Se (P21/c): theory against experiment

### Density
| source | value | notes |
|---|---|---|
| r²SCAN+D3(BJ) | 4.304 g/cm³ | calculated |
| experiment | 4.8 g/cm³ | β |

### Band gap
| source | value | notes |
|---|---|---|
| PBEsol+D3(BJ) | 1.18 eV | calculated |
| HSE06@PBE | 1.98 eV | calculated |
| r²SCAN+D3(BJ) | 1.49 eV | calculated |
| rev-vdW-DF2 | 0.98 eV | calculated |
| LDA | 1.11 eV | calculated |
| r²SCAN+rVV10 | 1.48 eV | calculated |
| PBE0@PBE | 2.66 eV | calculated |
| r2SCAN | 1.49 eV | calculated |
| experiment | 1.74 eV | β |

### Volume
| source | value | notes |
|---|---|---|
| MACE-MPA-0+D3(BJ) (machine-learned potential) | 31.33 Å³/atom | calculated |
| r²SCAN+D3(BJ) | 30.47 Å³/atom | calculated |
| rev-vdW-DF2 | 29.43 Å³/atom | calculated |
| PET-OMat-S+D3(BJ) (machine-learned potential) | 29.57 Å³/atom | calculated |
| LDA | 27.27 Å³/atom | calculated |
| experiment | 29.25 Å³/atom | 150 K, diffraction |
| experiment | 30.13 Å³/atom | diffraction |
| experiment | 28.47 Å³/atom | 173 K, diffraction |
| experiment | 30.28 Å³/atom | diffraction |